Computed values

Formula	Space group	System	Theory	Volume per atom [A^3/atom]	experiment
tetragonal HgTe	P4₂/mnm	(001) plane strained biaxially by +0.5%	Stillinger-Weber (force field)	36.5	unstrained HgTe (F-43m): volume 34.01 Å³/atom (diffraction)
Al4PAs3	R3m	-	GFN1-xTB (tight binding)	21.6	-
trigonal AgLi₂LaP₂	P3̄m1	uniaxial strain ε = -3% along [0001]	GGA-PBEsol	17.1	-
PbZn3S2Se2	Pm	-	r²SCAN	24.2	-
monoclinic Pb₂Sn₂HgS₅	Cm	(010) plane strained biaxially by +1.5%	MACE-MPA-0 (machine-learned potential)	27.0	-
trigonal GaBiCl₆	P312	-	rVV10	27.8	-
rhombohedral FrKCl₂	R3̄m	-	GGA-PBEsol	36.6	-
WNb6Pd	I4/mmm	-	GGA-PBEsol	16.9	-